Within GGA-PBE, MnFeCo2Pt2Ni2 (P4/mmm) (-1.2% biaxial strain in the (001) plane) is found to have a lattice constant a of 3.731 Å, a lattice constant c of 14.35 Å, a density of 12.24 g/cm³, a mean distance to the nearest neighbour of 2.522 Å, a shortest distance from Mn to its first shell of neighbours of 2.532 Å and a longest distance from Mn to its first shell of neighbours of 2.686 Å.
AlN (aluminum nitride) (biaxially strained by -0.75% in the (0001) plane) was studied in r²SCAN, where its lattice constant a equals 3.083 Å, its lattice constant c equals 4.999 Å, its density equals 3.308 g/cm³, its mean distance to the nearest neighbour equals 1.879 Å, its shortest distance from N to its first shell of neighbours equals 1.879 Å and its longest distance from N to its first shell of neighbours equals 1.898 Å. Experimentally, unstrained AlN (hexagonal, P63mc) has a density of 3.2 g/cm³. Experimentally, unstrained AlN (wurtzite, P63mc) has a = 3.112 Å (300 K).
Within r²SCAN, Sn2ZnO3 (C2/m) (+2% biaxial strain in the (001) plane) is found to have a lattice constant a of 9.693 Å, a lattice constant b of 5.492 Å, a lattice constant c of 8.219 Å, a density of 5.764 g/cm³, a mean distance to the nearest neighbour of 2.113 Å and a shortest distance from Sn to its first shell of neighbours of 2.172 Å.
Within PBE+D3(BJ), MoWS2Se2 (P3m1) (biaxially strained by -2.4% in the (0001) plane) is found to have a lattice constant a of 3.137 Å, a lattice constant c of 25.05 Å, a density of 7.803 g/cm³, a mean distance to the nearest neighbour of 2.444 Å, a shortest distance from Mo to its first shell of neighbours of 2.389 Å and a longest distance from Mo to its first shell of neighbours of 2.511 Å.
Within PBE+D3(BJ), SnVS4 (P3m1) (biaxially strained by -1.5% in the (0001) plane) is found to have a lattice constant a of 3.419 Å, a lattice constant c of 11.52 Å, a density of 4.244 g/cm³, a mean distance to the nearest neighbour of 2.456 Å, a shortest distance from S to its first shell of neighbours of 2.392 Å and a longest distance from S to its first shell of neighbours of 2.519 Å.
Ga2La (P6/mmm) (biaxially strained by -1.5% in the (0001) plane) was studied in GGA-PBEsol, where its lattice constant a equals 4.231 Å, its lattice constant c equals 4.417 Å, its density equals 6.749 g/cm³, its mean distance to the nearest neighbour equals 2.726 Å, its shortest distance from La to its first shell of neighbours equals 3.293 Å and its longest distance from La to its first shell of neighbours equals 3.293 Å. In experiments on unstrained Ga2La (P6/mmm), a = 4.313, c = 4.415 Å (diffraction).
Sn6C5Ge (P3m1) (under 4 GPa) was studied in DFT-LDA, where its lattice constant a equals 3.547 Å, its lattice constant c equals 18.32 Å, its density equals 7.029 g/cm³, its mean distance to the nearest neighbour equals 2.184 Å, its shortest distance from C to its first shell of neighbours equals 2.146 Å and its longest distance from C to its first shell of neighbours equals 2.165 Å.
Within GGA-PBE, AlIn5Li6 (P3m1) is found to have a lattice constant a of 4.814 Å, a lattice constant c of 11.72 Å, a density of 4.538 g/cm³, a mean distance to the nearest neighbour of 2.882 Å, a shortest distance from In to its first shell of neighbours of 2.839 Å and a longest distance from In to its first shell of neighbours of 3.483 Å.
Within GGA-PBEsol, MnBaSb2 (I4/mmm) is found to have a lattice constant a of 4.384 Å, a lattice constant c of 24.11 Å, a density of 6.247 g/cm³, a mean distance to the nearest neighbour of 3.001 Å, a shortest distance from Ba to its first shell of neighbours of 3.534 Å and a longest distance from Ba to its first shell of neighbours of 3.925 Å. Measurements on MnBaSb2 (I4/mmm) find a = 4.53, c = 24.34 Å (diffraction).
Ga4Ni9Sc3 (Pm-3m) was studied in GGA-PBE, where its lattice constant a equals 5.959 Å.
Within PBE+D3(BJ), SbNbTe4 (P-6m2) (uniaxial [1-100] strain of -1.2%) is found to have a lattice constant a of 3.647 Å, a lattice constant c of 14.20 Å, a density of 7.308 g/cm³, a mean distance to the nearest neighbour of 2.909 Å, a shortest distance from Nb to its first shell of neighbours of 2.789 Å and a longest distance from Nb to its first shell of neighbours of 2.799 Å.
NbVO4 (Cmmm) (biaxially strained by +1.2% in the (001) plane) was studied in GGA-PBEsol, where its lattice constant a equals 6.647 Å, its lattice constant b equals 6.740 Å, its lattice constant c equals 2.923 Å, its density equals 5.271 g/cm³, its mean distance to the nearest neighbour equals 1.980 Å and its shortest distance from Nb to its first shell of neighbours equals 2.008 Å.
Within GGA-PBEsol, W10GeSi5 (Fmm2) (uniaxial [010] strain of +3.6%) is found to have a lattice constant a of 4.893 Å, a lattice constant b of 14.09 Å, a lattice constant c of 13.51 Å, a density of 14.63 g/cm³, a mean distance to the nearest neighbour of 2.522 Å and a shortest distance from Si to its first shell of neighbours of 2.447 Å.
B2NP (P-6m2) was studied in r²SCAN+rVV10, where its lattice constant a equals 2.909 Å, its lattice constant c equals 7.191 Å, its density equals 2.099 g/cm³, its mean distance to the nearest neighbour equals 1.679 Å, its shortest distance from N to its first shell of neighbours equals 1.679 Å and its longest distance from N to its first shell of neighbours equals 1.679 Å.
Within GGA-PBEsol, CdMgF4 (Cmmm) (biaxially strained by +1% in the (001) plane) is found to have a lattice constant a of 7.033 Å, a lattice constant b of 7.038 Å, a lattice constant c of 3.212 Å, a density of 4.443 g/cm³, a mean distance to the nearest neighbour of 2.043 Å and a shortest distance from Cd to its first shell of neighbours of 2.221 Å.
Al2In4As3Sb3 (P3m1) (uniaxial [11-20] strain of +0.8%) was studied in GGA-PBEsol, where its lattice constant a equals 4.374 Å, its lattice constant c equals 21.38 Å, its density equals 5.141 g/cm³, its mean distance to the nearest neighbour equals 2.630 Å, its shortest distance from Sb to its first shell of neighbours equals 2.663 Å and its longest distance from Sb to its first shell of neighbours equals 2.834 Å.
Within PBE+D3(BJ), Se (P3121) (+4.5% biaxial strain in the (0001) plane) is found to have a lattice constant a of 4.244 Å, a lattice constant c of 5.022 Å, a density of 5.023 g/cm³, a mean distance to the nearest neighbour of 2.423 Å, a shortest distance from Se to its first shell of neighbours of 2.423 Å and a longest distance from Se to its first shell of neighbours of 2.423 Å. In experiments on unstrained Se (P3121), a = 4.36, c = 4.95 Å (298 K, crystalline). In experiments on unstrained Se (gray (metallic), hexagonal, P3121), the density is 4.81 g/cm³ (293 K).
Within GGA-PBEsol, hcp yttrium (under 1.5 GPa) is found to have a lattice constant a of 3.550 Å, a lattice constant c of 5.537 Å, a density of 4.886 g/cm³, a mean distance to the nearest neighbour of 3.445 Å, a shortest distance from Y to its first shell of neighbours of 3.445 Å and a longest distance from Y to its first shell of neighbours of 3.550 Å. In experiments on Y (hcp, P63/mmc) at ambient pressure, the density is 4.472 g/cm³. In experiments on Y (α, P63/mmc) at ambient pressure, a = 3.647, c = 5.731 Å.
Hf2Ba2P3Br3 (P-6m2) was studied in GGA-PBEsol, where its lattice constant a equals 6.921 Å, its lattice constant c equals 6.351 Å, its density equals 6.078 g/cm³ and its mean distance to the nearest neighbour equals 2.790 Å.
MoCrBiAgO8 (I-4) was studied in GGA-PBE, where its lattice constant a equals 5.230 Å, its lattice constant c equals 11.82 Å, its density equals 6.089 g/cm³, its mean distance to the nearest neighbour equals 1.854 Å, its shortest distance from Ag to its first shell of neighbours equals 2.534 Å and its longest distance from Ag to its first shell of neighbours equals 2.607 Å.
Within r²SCAN, WBa3S6 (Fm-3m) is found to have a lattice constant a of 10.51 Å, a density of 4.506 g/cm³ and a mean distance to the nearest neighbour of 2.689 Å.
ZnCd2MgS4 (Pmmm) (under 3 GPa) was studied in GGA-PBE, where its lattice constant a equals 3.742 Å, its lattice constant b equals 5.290 Å, its lattice constant c equals 7.477 Å, its density equals 4.967 g/cm³, its mean distance to the nearest neighbour equals 2.629 Å and its shortest distance from S to its first shell of neighbours equals 2.610 Å.
GaHg2Ni3 (P4/mmm) (uniaxial [110] strain of +0.75%) was studied in GGA-PBE, where its lattice constant a equals 2.997 Å, its lattice constant c equals 9.838 Å, its density equals 12.16 g/cm³, its mean distance to the nearest neighbour equals 2.615 Å, its shortest distance from Ga to its first shell of neighbours equals 2.491 Å and its longest distance from Ga to its first shell of neighbours equals 2.505 Å.
Within GGA-PBEsol, La2Ru6InSi3 (Pmm2) is found to have a lattice constant a of 3.722 Å, a lattice constant b of 5.578 Å, a lattice constant c of 10.03 Å, a density of 8.642 g/cm³, a mean distance to the nearest neighbour of 2.570 Å and a shortest distance from La to its first shell of neighbours of 3.132 Å.